[SevenNet-0 (machine-learned potential)] rhombohedral AlY3Sb4 [R3m, rhombohedral]: atomic volume = 38.2 A^3/atom
[r²SCAN+D3(BJ)] tetragonal GeSiC2 [P-4m2, tetragonal], (001) biaxial strain, ε = -1.2%: atomic volume = 10.8 A^3/atom
[PBEsol] tetragonal AgCs5Cl4 [I4/mmm, tetragonal], ε_[001] = -0.8%, uniaxial: atomic volume = 42.3 A^3/atom
[PBEsol] orthorhombic Zn2MgO3 [Pmn21, orthorhombic]: atomic volume = 11.8 A^3/atom
[r2SCAN] monoclinic Sn3Ag2Au2Ba2Ge [C2, monoclinic]: atomic volume = 25.8 A^3/atom
[PBEsol] triclinic CaGe2O5 [P-1, triclinic], (100) biaxial strain, ε = +1%: atomic volume = 11.5 A^3/atom [measured: unstrained CaGe2O5 (P-1): volume = 11.35 Å³/atom (diffraction)]
[LDA] Li6H5F [C2/m]: atomic volume = 7.7 A^3/atom
[MS-B86bl] magnesium aluminate spinel: atomic volume = 9.7 A^3/atom [measured: volume = 9.87 Å³/atom (diffraction)]